Cs2BrI [P4/mmm], (110) surface, 6.2 Å film by PBE+SOC -> electron affinity χ 1.47 eV
(100) MgTe₃ surface [P4̄2₁m], 15.5-Å-thick slab by DFT-PBEsol (remark: doubtful: the cells may differ in a second way, such as a distortion that only some of them made, so their differences needn't come from the stated change) -> mean nearest-neighbour distance 2.869 Å, height difference between the highest and lowest nuclei in the film 14.40 Å, shortest interatomic distance d_min 2.836 Å
ordered Hf₀.₅Zr₀.₅O₂ [P4̄m2], neutral Hf vacancy (V_Hf), periodic cell with 24 atoms by DFT (LDA) -> net magnetic moment of the simulation cell (spin only) 4 μ_B, largest local spin magnetic moment μ_spin 0.596 μ_B
ordered In₀.₇₅Ga₀.₂₅S, isolated sheet by DFT (LDA) (remark: doubtful) -> valence band maximum below the vacuum level 6.60 eV
TaV4Mo [F-43m], neutral B interstitial, 24-atom cell, from the pure elements by DFT-PBEsol -> formation energy E_f 0.80 eV
PtHfS₄ [P2/m], isolated sheet, 1 layer thick by DFT-PBEsol (remark: doubtful: the cell's symmetry or starting geometry may have kept it from a lower structure) -> electron band mass 0.36 m_0
θ-aluminum oxide [C2/m] by PBE+D3(BJ) (remark: doubtful: it includes the strain energy of another functional's geometry) -> E_f -3.08 eV/atom; vs measured: Al2O3 (phase not stated): formation enthalpy -1676 kJ/mol (298.15 K)
Ge2SeS [Pm] by HSE06@PBE -> calculated energy gap 0.37 eV; vs measured: Ge2SeS (alloy, Pnma): band gap 1.38 eV (polarised absorption and photoreflectance)
YAl3N4 [Cm], (010) surface, 4.9 Å film by HSE06@PBE -> calculated energy gap 2.61 eV
YAl2N3 [P-3m1], Zr substituting for Al, 1 in 8 by DFT-PBE -> substitutional energy -1.15 eV
Ge₅SiAsP₅ [Cm], isolated sheet, 2L by r²SCAN+D3(BJ) (remark: doubtful) -> valence band maximum below the vacuum level 5.52 eV
(110) Sc₂CN surface [P4/mmm], 9.2-Å-thick slab by DFT-PBEsol -> near-Fermi-level density of states (DOS, window half-width ≈ 0.2 eV) 0.503 states/eV per atom